Computed values

Compound; Space group; System; experimental value; Functional; Remark; net spin moment [Bohr magnetons per atom]
VO2; Pbcn, No. 60; -; -; r²SCAN+SOC; -; 0.33
MoKRbCl4Br2; C2, No. 5; [001] axis strained uniaxially by +2.4%; -; r²SCAN; -; 0.22
NpOSe; P4/nmm; -; -; optB88-vdW+U; doubtful: the cells may be in different spin or electronic states, so their differences needn't come from the stated change; 1.04
NbCr3Cu2S8; R-3m, No. 166; -; -; HSE12; -; 0.64
Zn2Co3B2; Cmmm, No. 65; ferromagnetically ordered; -; HISS; doubtful: the cell isn't fully relaxed; 0.54
Ti2CrN3; I4/mmm; -0.75% biaxial strain in the (001) plane; -; HSE06; -; 0.31
Heusler Co2FeGe; Fm-3m, No. 225; +1% (001) biaxial strain; unstrained Co2FeGe (Fm-3m): net moment = 1.44 μB/atom; r²SCAN; -; 1.50
Pd3Co; Cmmm, No. 65; -; Pd3Co (phase not stated): saturation moment per atom = 0.85 μB (extrapolated to 0 K and infinite field, magnetic induction); HISS; -; 0.81